First-principles data

## AgBiOSe (space group No. 129), neutral Se vacancy (V_Se), relative to the pure elements, supercell of 32 atoms
hybrid DFT (HSE06) results
remark: doubtful: it includes the strain energy of another functional's geometry
defect formation energy: 1.78 eV

## D03 Fe3Al, Pb at the Al position (Pb_Al), x_Pb = 25%
hybrid DFT (HSE06) results
DOS within ~0.4 eV of EF: 0.315 states/eV per atom
electron spin polarization in an energy window around EF: -43.35 %
total spin magnetic moment of the cell: 33.73 Bohr magnetons
maximum site-projected spin moment: 3.049 Bohr magnetons

## IrNi (space group No. 141)
hybrid DFT (HSE06) results
DOS within ~0.2 eV of EF: 0.693 states/eV per atom
⟨vF⟩: 4.882 10⁵ m/s

## α′-Ag3In (space group Pm-3m), (111) surface, 9.6 Å film
BEEF-vdW results
surface energy σ: 0.59 J/m²

## Fe3Ir, (100) film, about 8 Å thick ({0001} on the underlying hexagonal axes)
DFT (LDA) results
remark: doubtful
electron work function: 5.20 eV

## MnCoGe(10-10) slab (space group No. 194), 13.9 Å thick layer
hybrid DFT (HSE06) results
computed energy gap: 0.00 eV

## BeH2 (space group No. 122), neutral Be vacancy (V_Be), periodic cell with 48 atoms
DFT (r2SCAN) results
remark: doubtful: the result may have an error that comes from the set-up or the analysis
mean outward relaxation of the nearest neighbours around the defect: -0.731 Å

## Pb5Sn2S5Se2 (space group No. 8), Bi at the Pb position (Bi_Pb) (site 1 of 5), 1 of 15 replaced
hybrid DFT (HSE06) results
computed largest spacing between adjacent energy levels near the Fermi level: 0.435 eV
computed ε(lowest unoccupied) − ε(highest occupied): 0.000 eV

## Hf2Au3 (space group I4/mmm), (110) surface, 7.3 Å film
DFT (PBEsol) results
surface energy σ: 1.52 J/m²

## La4BBrCl4 (space group No. 12)
PET-MAD-S 1.6 (machine-learned potential) results
minimum optical phonon frequency ω_min at the Γ point (imaginary modes negative): 29.74 cm^-1

## Ga5Al3As4Sb4 (space group No. 8), neutral Al vacancy (V_Al) (site 3 of 3), relative to the pure elements, supercell of 32 atoms
SG4 results
remark: doubtful: it includes the strain energy of another functional's geometry
defect formation energy: 2.59 eV

## In4GaAlSb6 (space group No. 25), Cd at the In position (Cd_In) (site 2 of 4), 1 of 8 replaced
r2SCAN+rVV10 results
remark: doubtful
ΔE_sub: 0.00 eV

## Nb2PtPd9 (space group No. 123), neutral Nb vacancy (V_Nb), relative to the pure elements, supercell of 24 atoms
PET-MAD-S 1.6 (machine-learned potential) results
defect formation energy: 1.88 eV

## MgCrF6 (space group No. 149)
HSE12s results
computed ε(lowest unoccupied) − ε(highest occupied): 3.975 eV
maximum site-projected spin moment: 1.772 Bohr magnetons

## FeAl(1 1 0) slab (space group No. 74), 9.6 Å thick layer
hybrid DFT (HSE06) results
computed energy gap: 0.00 eV
experiment: bulk FeAl (Pm-3m): band gap 0 eV (metallic, no gap)

## MoWGa4Sb2O16 (space group No. 71)
DFT (PBEsol) results
enthalpy of mixing ΔH_mix from the Cmmm end members MoGa2SbO8 and WGa2SbO8: -1.471 meV/atom